DFT results

- trigonal EuGa4H4Sr (space group P-3m1): r²SCAN atomic volume 15.2 A^3/atom
- monoclinic Am2Mo3Si4 (space group P21/c): the Hubbard-I limit (on PBEsol, with multiplets scaled as the lanthanides' are) f-ion valence in the Hubbard-I approximation 3, valence-band-to-f charge-transfer energy in the Hubbard-I approximation 2.2 eV
- FeAu3Al6 (space group P3m1): r²SCAN crystallographic density Dx 8.17 g cm⁻³, E_hull (compound itself excluded from the hull) 96 meV per atom, E_coh per atom 3.99 eV atom⁻¹, DOS at the Fermi level 0.24 per eV per atom
- tetragonal EuLaMg (space group I4mm): PBE enthalpy of formation -0.05 eV atom⁻¹
- CoS3 (space group Pnnm): HSE06 theoretical E_gap 1.14 eV
- CaCu5-type Ir5Th, compare: mixture: LDA V0 (LDA) 17.06 A^3/atom, LDA formation energy -0.376 eV atom⁻¹; vs measured: volume 17.51 Å³/atom (diffraction)
- C15 CaPt2 (space group Fd-3m): PBE crystallographic density Dx 12.46 g cm⁻³, E_hull (compound itself excluded from the hull) -141 meV per atom, E_coh per atom 5.26 eV atom⁻¹, DOS at the Fermi level 0.75 per eV per atom
- orthorhombic Ac2CuRbSe4 (space group Cmcm): r2SCAN+rVV10 magnetic moment per atom 0.00 μB per atom
- Ac4Te5S (space group P21/m): r2SCAN+rVV10 enthalpy of formation -1.98 eV atom⁻¹
- RbRa2Ta3O10 (space group Amm2): HSE06 atomic volume 14.9 A^3/atom
- clinopyroxene Ge2NaO6Sc: PBE theoretical minimum direct band gap 3.57 eV
- hexagonal AsNiTb (space group P63/mmc): PBE crystallographic density Dx 8.75 g cm⁻³, E_hull (compound itself excluded from the hull) -16 meV per atom, DOS at the Fermi level 0.44 per eV per atom
- cubic AsCl6Cs2Tl (space group Fm-3m): r2SCAN+rVV10 crystallographic density Dx 3.92 g cm⁻³, E_hull (compound itself excluded from the hull) 33 meV per atom, E_coh per atom 3.05 eV atom⁻¹
- tetragonal As2BaCd2 (space group I4/mmm): HSE06 atomic volume 26.6 A^3/atom
- trigonal B2NaNbO6 (space group P-31c): r²SCAN crystallographic density Dx 3.49 g cm⁻³, E_hull (compound itself excluded from the hull) 36 meV per atom, E_coh per atom 6.33 eV atom⁻¹
- cubic ordered CuI0.75Br0.25 (space group P-43m): r2SCAN+rVV10 theoretical E_gap 1.39 eV
- Na2PdP2 (space group Pbca): HSE06 theoretical E_gap 0.17 eV
- triclinic AuF8Pb (space group P1): r²SCAN magnetic moment per atom 0.00 μB per atom
- orthorhombic KC2N3 (potassium dicyanamide) (space group Amm2): r²SCAN theoretical E_gap 4.68 eV
- orthorhombic At4Ba4ClN (space group I222): HSE06 theoretical E_gap 2.51 eV
- Hf2Cr3Re (space group P63/mmc): r²SCAN theoretical E_gap 0.00 eV
- orthorhombic AcAlSm (space group Pnma): the free ion's multiplets theoretical free-ion effective moment per f ion at 300 K 1.6 Bohr magnetons
- monoclinic Ba2BiN2Nb (space group C2/m), no spin: r2SCAN+rVV10 crystallographic density Dx 5.41 g cm⁻³, E_coh per atom 4.93 eV atom⁻¹
- rhombohedral CuBr (cuprous bromide) (space group R3m): r2SCAN+D4 atomic volume 19.7 A^3/atom; vs measured: CuBr (F-43m): volume 23.09 Å³/atom (diffraction)